Task: estimate the GFN1-xTB (tight binding) result for Ti₃V₂N₅ (space group R3̄m) (at p = 15 GPa).
Answer: average volume per atom 7.9 Å³/atom

Task: estimate the LDA result for manganese bromide (space group C2/m) (at p = 4.5 GPa).
Answer: highest spin moment of any atom 4.271 Bohr magnetons
As measured, MnBr2 (CdI2 type, P-3m1) at ambient pressure has an ordered moment of 5 μB (for Mn).

Q: What does PBEsol give for L12 triiron aluminide (space group Pm3̄m) (remark: without LO-TO splitting)?
A: The maximum zone-center phonon frequency (no LO-TO splitting) is 370 cm⁻¹.

Q: What does optB88-vdW give for ReSSe (space group P6̄m2)?
A: The DOS within ~0.2 eV of E_F is 1.013 states/eV per atom.

Q: What does PBE give for Ti₃Mo₃Si₅ (space group Cm)?
A: The formation energy from the elements is -0.33 eV/atom.

Q: What does PBE give for ScZr₂C₃ (space group I4/mmm)?
A: The DOS within ~0.2 eV of E_F is 0.321 states/eV per atom.

Task: estimate the PET-OMat-S (machine-learned potential) result for Co3Pd4Ni3 (space group Cm) (-0.8% uniaxial strain along [100]).
Answer: average volume per atom 12.8 Å³/atom

Q: What does PET-OMat-S (machine-learned potential) give for Ti2NiCu (space group P21/m)?
A: The lowest optical phonon frequency at Γ (imaginary shown as negative) is 112.9 cm⁻¹.

Task: estimate the r2SCAN result for YAg₃B (space group Pm3̄m).
Answer: average volume per atom 17.8 Å³/atom

Q: What does PBEsol give for CaCu₅ (space group P6/mmm)?
A: The DOS within ~0.2 eV of E_F is 0.421 states/eV per atom.

Task: estimate the PBE result for BaAlSiH (space group P3m1) (biaxially strained by -2.4% in the (0001) plane) (remark: without LO-TO splitting).
Answer: maximum zone-center phonon frequency (no LO-TO splitting) 1260 cm⁻¹

Q: What does r2SCAN give for InNbC₂ (space group P6₃mc)?
A: The average volume per atom is 15.4 Å³/atom.

Task: estimate the LDA result for PtPd₃Ge₂Si₂ (space group Pm) (at p = 2 GPa).
Answer: DOS within ~0.2 eV of E_F 0.245 states/eV per atom

Q: What does WC give for a sheet of GeTe (+1% biaxial strain in its plane)?
A: The energy relative to the unstrained structure is 1.747 meV per atom and the mean in-plane stress (σ_xx + σ_yy)/2 (negative in compression) is 0.633 N/m.

Task: estimate the PBE result for NaMgAs (space group P4/nmm) (at p = 0.5 GPa).
Answer: computed band gap 0.94 eV

Q: What does MACE-MPA-0 (machine-learned potential) give for Ge7S3Se4 (space group R3m) (R3m order with 29% unlike pairs) (remark: without LO-TO splitting)?
A: The maximum zone-center phonon frequency (no LO-TO splitting) is 254 cm⁻¹.

Task: estimate the PBEsol result for a sheet of ZnWO4 (+2% biaxial strain in its plane).
Answer: mean nearest-neighbour distance 1.864 angstrom, z_max − z_min of the atomic positions 4.321 angstrom, minimum first-shell distance around Zn 1.979 angstrom and d_max from Zn to its first coordination shell 2.003 angstrom

Q: What does GFN1-xTB (tight binding) give for 2H-niobium diselenide?
A: The average volume per atom is 17.8 Å³/atom.
In experiments on NbSe2 (P63/mmc), the volume is 21.44 Å³/atom (diffraction).

Task: estimate the vdW-DF result for PZO (space group Amm2).
Answer: directionally averaged hole effective mass (harmonic mean) 0.646 m₀

Task: estimate the PET-OMat-S (machine-learned potential) result for ZrTi₅N₆ (space group C2/m) (remark: without LO-TO splitting).
Answer: maximum zone-center phonon frequency (no LO-TO splitting) 579 cm⁻¹

Task: estimate the MACE-MPA-0 (machine-learned potential) result for GeSi3O8 (space group C2/m).
Answer: polycrystalline shear modulus in the Voigt-Reuss-Hill approximation 182.2 GPa, VRH-averaged elastic modulus E 443.4 GPa, VRH Poisson's ratio 0.217, aggregate compressional wave velocity V_P 10.42 km s⁻¹, transverse acoustic velocity v_T in polycrystalline form 6.263 km s⁻¹ and Debye temperature from elastic wave velocities 1011 K

Q: What does PBEsol give for Ga₃V₃N₈ (space group P6̄) (biaxially strained by -2% in the (0001) plane)?
A: The energy relative to the unstrained structure is 8.945 meV per atom and the mean in-plane stress σ_∥ (positive = tensile) is -5.364 GPa.

Q: What does PBE give for cubic perovskite potassium magnesium fluoride (space group Pm3̄m) (biaxially strained by +0.5% in the (110) plane)?
A: The static relative permittivity is 7.0.
When unstrained KMgF3 (Pm-3m) is measured, the static permittivity is 5.98.

Task: estimate the PBEsol result for Fe₅Co₄Pd (space group P4/mmm) (biaxially strained by -0.5% in the (001) plane).
Answer: (001) out-of-plane strain 0.669 %